With r²SCAN, we obtain for W2SiGe (space group Pmm2) a density of electronic states g(E) within roughly 0.4 eV on either side of the Fermi level of 0.327 states/eV per atom.
Calculations on CrFeCN (space group P6̄m2) (m/n superlattice, m = 3, n = 3) with PBE yield a density of electronic states g(E) within roughly 0.4 eV on either side of the Fermi level of 0.805 states/eV per atom and a degree of spin polarisation around EF of 2.17 %.
Calculations on alpha-Zr (space group P6₃/mmc) with PBEsol yield a lattice constant a of 3.179 Å, a cell parameter along the c axis of 5.112 Å, a calculated density of 6.770 g/cm3, a mean distance to the closest neighbouring atom of 3.147 Å and an average bond length from Zr to its 12 closest atoms of 3.163 Å. Measurements on it find a = 3.231, c = 5.148 Å and a density of 6490 kg/m³ (343 K).
With EAM (force field), we obtain for PtAg₄ (space group R3̄m) a second-order elastic constant C44 of 29.90 GPa, a maximum zone-centre vibrational frequency of the computational cell of 169.4 cm^-1, a Poisson's ratio (Hill) of 0.358, a longitudinal wave velocity of the polycrystalline aggregate of 3.682 km s⁻¹, a transverse sound velocity vt of the polycrystalline aggregate of 1.733 km s⁻¹ and an elastic Debye temperature θD of 229.1 K.
Calculations on an isolated sheet of VS₂ with LDA (remark: doubtful) yield a formation energy per atom of -1.02 eV per atom.
With GFN1-xTB (tight binding), we obtain for an isolated sheet of GeC (2L, θ = 180°, C atop Ge) a theoretical bandgap of 1.99 eV.
With LDA, we obtain for an isolated sheet of TaS₂ (bilayer, parallel stacking, S over S) a density of electronic states g(E) within roughly 0.2 eV on either side of the Fermi level of 0.738 states/eV per atom and an interlayer binding energy of the bilayer of 0.122 J/m².
With HSE06@PBE, we obtain for an isolated sheet of WS₂ (double layer, interlayer rotation 180°, S–S eclipsed across the interface) a VBM depth below vacuum of 5.71 eV.
Calculations on InLiO (space group P4/mmm) with PBE yield a volume per atom of 13.8 Å³ per atom.
Calculations on ordered Zn₀.₅Cd₀.₅S₀.₅Te₀.₂₅Se₀.₂₅ (space group P4̄2₁m) (m/n superlattice, m = 2, n = 2) with PET-OMAD-S (machine-learned potential) yield a formation energy per atom of -0.58 eV per atom.
With MACE-MPA-0 (machine-learned potential), we obtain for Zr₂Ta₂C₂PN (space group P4/mmm) (m/n superlattice, m = 1, n = 1) a second-order elastic constant C44 of 89.01 GPa, a Poisson's ratio (Hill) of 0.273, a longitudinal wave velocity of the polycrystalline aggregate of 6.403 km s⁻¹, a transverse sound velocity vt of the polycrystalline aggregate of 3.576 km s⁻¹ and an elastic Debye temperature θD of 506.5 K.
Calculations on Cd₂MnNiO₄ (space group P3m1) (m/n superlattice, m = 2, n = 2) with HSE06 (remark: not the ground state) yield a largest single-site spin moment (m_max) of 3.857 Bohr magnetons.
Calculations on KTaO₃ (space group Pm3̄m) with GW (G0W0 from PBEsol) yield a theoretical bandgap of 3.28 eV. In experiments on it, the band gap is 3.5 eV (perovskite, approximate).
With PBE, we obtain for CuPt (space group P4/nmm) (2 + 2 superlattice) a calculated density of 15.52 g/cm3, a mean distance to the closest neighbouring atom of 2.589 Å, a lattice constant a of 2.767 Å, a cell parameter along the c axis of 7.227 Å, an average bond length from Pt to its 12 closest atoms of 2.751 Å and an average bond length from Cu to its 12 closest atoms of 2.648 Å. In the lab, CuPt (hongshiite, R-3m) shows a density of 15.75 g/cm³.
Calculations on HfVSiGe (space group Pmm2) with MS2 (remark: doubtful: it includes the strain energy of another functional's geometry) yield a formation energy per atom of -0.29 eV per atom.
Calculations on Al2Ga2PAs2Sb (space group Cm) (2 + 2 superlattice) with PET-OMAD-S+D3(BJ) (machine-learned potential) yield a formation energy per atom of -0.24 eV per atom.